Calculated properties

BaTiTa2O8 in C2/m, No. 12
functional: DFT (PBEsol)
atomic volume: 16.5 Å^3/atom

LuRhAu2 in P4/mmm, No. 123
functional: PET-OMat-S (machine-learned potential)
atomic volume: 17.8 Å^3/atom

Ir in I4/mmm
functional: MS-B86bl
atomic volume: 14.4 Å^3/atom
measured: Ir (Fm-3m): volume = 14.15 Å³/atom (diffraction)

CdIn2SnO6 in R-3, No. 148
functional: TM
atomic volume: 13.6 Å^3/atom

NbWSe3Te in P3m1, No. 156
functional: r2SCAN+D3(BJ)-ATM
atomic volume: 22.8 Å^3/atom

SbSeCl in C2/m
functional: r2SCAN+D3(BJ)
atomic volume: 27.5 Å^3/atom

IrNi in R-3m, No. 166
functional: DFT (LDA)
atomic volume: 12.3 Å^3/atom

YGaCO in R-3m, No. 166
functional: DFT (PBEsol)
atomic volume: 13.4 Å^3/atom

BeZnTe2 in R3m, No. 160, (0001)-plane biaxial strain: -1.2%
functional: MACE-MPA-0 (machine-learned potential)
atomic volume: 25.8 Å^3/atom

Hf2TaNbGe2 in Immm, No. 71
functional: PET-OMAD-S (machine-learned potential)
atomic volume: 17.9 Å^3/atom

Hf3S2Se3Te in P3m1
functional: DFT (LDA)
atomic volume: 23.0 Å^3/atom

Ba3LaO4 in C2/m, No. 12, (001)-plane biaxial strain: -3%
functional: SevenNet-0 (machine-learned potential)
atomic volume: 20.5 Å^3/atom

InB4N3As2 in R3m, No. 160
functional: vdW-DF2
atomic volume: 11.9 Å^3/atom

Li3Cl2At in Imm2, -2.4% biaxial strain in the (001) plane
functional: rev-vdW-DF2
atomic volume: 24.6 Å^3/atom

ScPt2Ag in I4/mmm, No. 139
functional: hybrid DFT (HSE06)
atomic volume: 16.5 Å^3/atom

NaZrS2 in R-3m, No. 166
functional: r2SCAN+SOC
atomic volume: 19.8 Å^3/atom

CdHgZn4S6 in P3m1, No. 156
functional: PET-OMat-S (machine-learned potential)
atomic volume: 22.2 Å^3/atom

Y2Mn2CoCuGe4 in C222, No. 21
functional: DFT (PBEsol)
atomic volume: 16.2 Å^3/atom

Mo2RhIr in Pmmm, No. 47
functional: DFT (PBEsol)
atomic volume: 14.4 Å^3/atom

Ta2W3CN4 in P-6m2
functional: BEEF-vdW
atomic volume: 10.8 Å^3/atom

SrMgZnN2 in I4mm, No. 107
functional: hybrid DFT (HSE06)
atomic volume: 16.2 Å^3/atom

MoPt2-type VNi2, (010)-plane biaxial strain: -1.6%
functional: MEAM (force field)
remark: doubtful: it relaxed to a cell whose proportions differ from the given one's by over 8%
atomic volume: 11.8 Å^3/atom
measured: unstrained VNi2 (Immm): volume = 11.57 Å³/atom (diffraction)

Sc2PdCu in P4/mmm, No. 123
functional: PET-OMAD-S (machine-learned potential)
atomic volume: 17.0 Å^3/atom

SrCaRh4Sn4 in Cmmm, No. 65
functional: hybrid DFT (HSE06)
atomic volume: 22.0 Å^3/atom

MgSnGe2O6 in R3, No. 146
functional: rVV10
atomic volume: 13.4 Å^3/atom

Li2AgSbS4 in I-42m, No. 121
functional: optB88-vdW
atomic volume: 22.5 Å^3/atom

Cu2HgGeS2Te2 in Fmm2, No. 42, (010)-plane biaxial strain: +1.6%
functional: PET-OMat-S (machine-learned potential)
atomic volume: 25.4 Å^3/atom

Mo4C3 in R3m
functional: DFT (PBEsol)
atomic volume: 11.0 Å^3/atom

hafnium monosilicide (HfSi) in Cmcm, No. 63
functional: DFT (PBEsol)
atomic volume: 16.6 Å^3/atom
measured: HfSi (Pnma): volume = 16.97 Å³/atom (diffraction)

BaSrLaNbO6 in Cm, No. 8
functional: HISS
atomic volume: 15.4 Å^3/atom

Ca3Al2Te6 in R3, No. 146
functional: DFT (PBEsol)
atomic volume: 36.6 Å^3/atom

Ru2RhAl in P2/m, No. 10
functional: DFT (r2SCAN)
atomic volume: 13.6 Å^3/atom